DFT results

1. Ga$_6$N$_2$As$_3$Sb (P3m1): LDA lattice parameter a 3.740 Å, cell length c 18.81 Å, density ρ 5.779 g cm⁻³, average nearest-neighbor distance 2.201 Å
2. Sr2TiSnO6 (P4/mmm), at 9 GPa: PET-OMAD-S (machine-learned potential) min. optical phonon freq. at Γ (imag. as negative) -133.8 cm⁻¹
3. ZrGeO4 (I-4m2): PBEsol (remark: without LO-TO splitting) ω$_{max}$(Γ) 717 cm⁻¹; vs experiment: ZrGeO4 (I41/a): highest zone-centre phonon = 802 cm⁻¹ (powder, Raman spectroscopy)
4. TaMnRuAl (F-43m): r2SCAN density of states within about 0.2 eV of the Fermi energy 0.731 states/eV per atom, average Fermi velocity 2.284 10⁵ m/s, spin polarization near E$_F$ -96.47 %, largest atomic spin magnetic moment 1.134 Bohr magnetons
5. ordered MoSeTe$_{0.5}$S$_{0.5}$, isolated sheet, +1.5% biaxial strain in its plane: CHGNet 0.3.0 (machine-learned potential) min. optical phonon freq. at Γ (imag. as negative) 49.84 cm⁻¹
6. AgO (P4$_2$/mmc): PBEsol density of states within about 0.2 eV of the Fermi energy 0.439 states/eV per atom, average Fermi velocity 3.613 10⁵ m/s, G$_H$ 10.45 GPa, polycrystalline Young's modulus (Hill) 30.49 GPa, elastic stiffness constant C$_{11}$ 143.7 GPa, elastic stiffness constant C$_{12}$ 86.92 GPa
7. NbK$_6$SbSe$_8$ (R3): HSE06@PBE calculated band gap 2.40 eV
8. lonsdaleite (C) (P63/mmc): GW (G0W0 from PBE) calculated band gap 4.54 eV; vs experiment: C (diamond, Fd-3m): band gap = 5.47 eV
9. GeSi5 (I-4m2): PBEsol (remark: without LO-TO splitting) ω$_{max}$(Γ) 495 cm⁻¹
10. VTaO$_5$ (I4mm): r2SCAN density ρ 4.352 g cm⁻³, average nearest-neighbor distance 1.800 Å, lattice parameter a 5.102 Å, cell length c 9.143 Å, average nearest-neighbor distance at the 5-coordinate V site 1.793 Å
11. ZrN (P6$_3$/mmc), +1% uniaxial strain along [0001], other dimensions held: SevenNet-0 (machine-learned potential) (remark: without LO-TO splitting) ω$_{max}$(Γ) 366 cm⁻¹
12. Bi$_2$S$_3$ (R$\bar{3}$m): PBE+D3(BJ) B$_0$ 38 GPa; vs experiment: Bi2S3 (Pnma): bulk modulus = 36.6 GPa (pressure-volume equation of state)